DFT results

YScSi2O7 (space group C2), keeping the YLuSi2O7 lattice / PBE / theoretical band gap 4.50 eV
BaPbHf2O6 (space group Pmm2), +0.8% uniaxial strain parallel to [001] / PBEsol / volume 14.2 Å³/atom
hexagonal ZnSe, +2.4% (10-10) biaxial strain, out-of-plane dimension fixed / PET-OMAD-S (machine-learned potential) / energy relative to the unstrained cell 10.96 meV/atom / mean in-plane stress, positive in tension 3.095 GPa
Ca2GaGe (space group Amm2) / rev-vdW-DF2 / density of states within about 0.2 eV of the Fermi level 0.310 states/eV per atom / mean Fermi velocity 4.308 10⁵ m/s
InAl5 (space group P2/m), -1.2% uniaxial strain parallel to [001] / PBE (remark: doubtful) / density of states within about 0.2 eV of the Fermi level 0.370 states/eV per atom / energy relative to the unstrained cell 0.940 meV/atom
Ti4Nb4C5 (space group Cm), +3.6% (001) biaxial strain, out-of-plane dimension fixed / PBEsol / theoretical band gap 0.00 eV
VSi3C4 (space group P3m1) / LDA / net magnetic moment 0.04 μB/atom
TiTa (space group P-6m2) / EAM (force field) / volume 17.7 Å³/atom
InAuSb2 (space group P3m1) / LDA / density of states within about 0.2 eV of the Fermi level 0.524 states/eV per atom / mean Fermi velocity 6.532 10⁵ m/s
hexagonal GaN, keeping the AlN lattice / LDA / shear modulus (Hill average) 108.6 GPa / Young's modulus (Hill average) 290.7 GPa / elastic constant C11 456.8 GPa / elastic constant C12 241.3 GPa / elastic constant C13 202.5 GPa; vs lab value: unstrained GaN (P63mc): Young's modulus 308 GPa (single crystal), C11 390 GPa (single crystal, 300 K); unstrained GaN (hexagonal, P63mc): shear modulus 121 GPa (Voigt average of measured single-crystal stiffnesses); unstrained GaN (wurtzite, P63mc): C12 145 GPa, C13 106 GPa
Ni2CoPtAl4 (space group P4/mmm), keeping the Ru2CoPtAl4 lattice / r2SCAN / net magnetic moment 0.09 μB/atom
rhombohedral Bi (space group R-3m) / PET-OMat-S (machine-learned potential) / volume 36.7 Å³/atom; vs lab value: volume 34.99 Å³/atom (4 K, diffraction)
KNaBi2O6 (space group R3) / PBE0 / theoretical smallest direct gap 3.114 eV
LiBi6Se8 (space group R-3) / GFN1-xTB (tight binding) / lowest optical phonon at the zone centre (negative if imaginary) 39.85 cm⁻¹
W2MoSe9 (space group Cmmm) / r2SCAN / formation energy 0.13 eV/atom
CsYCdSe3 (space group Cmcm) / PBE / theoretical band gap 2.20 eV; vs lab value: optical gap 2.54 eV (for light along the 11.1 Å axis, at an unstated temperature, by optical absorption, on a single crystal)
GeSiO4 (space group C2), (001) biaxial strain, ε = +3% / HSE06@PBE / theoretical smallest direct gap 6.108 eV
SnMgO2 (space group P4mm) / rVV10 / elastic constant C11 98.14 GPa / elastic constant C12 75.20 GPa / elastic constant C13 7.94 GPa / elastic constant C33 17.54 GPa / elastic constant C44 -4.87 GPa
InGaP2 (space group P3m1) / LDA / theoretical band gap 0.72 eV; vs lab value: InGaP2 (phase not stated): band gap 1.86 eV (lattice-matched to GaAs; varies with ordering)
Sn3Se4S2, sheet, -2% uniaxial strain in its plane, at right angles to a shortest lattice vector / PET-OMat-S (machine-learned potential) / energy relative to the unstrained cell 2.919 meV/atom / uniaxial stress, positive in tension -1.163 N/m
K2PdBr3Cl (space group Amm2) / r2SCAN / theoretical smallest direct gap 1.431 eV
PdNi6 (space group R-3), shear strain of +1.5% between the [1-100] and [0001] directions / PBE / net magnetic moment 0.61 μB/atom
Co2Pt2PdNi (space group C2/m), under 1.5 GPa / LDA / density of states within about 0.2 eV of the Fermi level 1.153 states/eV per atom / spin polarisation near the Fermi level -54.61 % / largest spin moment on one atom 1.869 μB
CdMgCl4, 2D slab, biaxial strain ε∥ = +1.6% / GLLB-SC / theoretical smallest direct gap 6.771 eV
MoSi4C5 (space group P3m1), -1.5% uniaxial strain parallel to [0001] / PBEsol / volume 10.7 Å³/atom
RuCo2Ni2Si10 (space group R-3m) / PBEsol / lattice constant a 3.773 Å / lattice constant c 47.78 Å / density 5.221 g/cm³ / mean distance to the nearest neighbour 2.293 Å / shortest distance from Co to its first shell of neighbours 2.244 Å / longest distance from Co to its first shell of neighbours 2.335 Å
CdHgZnS3 (space group P3m1), +2% (0001) biaxial strain, out-of-plane dimension fixed / PET-MAD-S 1.6 (machine-learned potential) / energy relative to the unstrained cell 7.536 meV/atom / mean in-plane stress, positive in tension 2.464 GPa
IrCu2 (space group I4/mmm) / PBE / volume 13.0 Å³/atom
Mg4ZnO5 (space group I4/m) / PET-OMAD-S (machine-learned potential) / volume 9.5 Å³/atom
Li2TaPO6 (space group R-3) / PBE / elastic Debye temperature 728.2 K
InS, sheet, +4.5% uniaxial strain along a shortest lattice vector, other dimensions held / PBEsol / lowest optical phonon at the zone centre (negative if imaginary) 40.42 cm⁻¹
PdIr2Si3 (space group P4mm) / LDA / density 11.68 g/cm³ / mean distance to the nearest neighbour 2.419 Å / lattice constant a 3.279 Å / lattice constant c 15.22 Å / mean distance from the Ir site to its 10 nearest neighbours 2.679 Å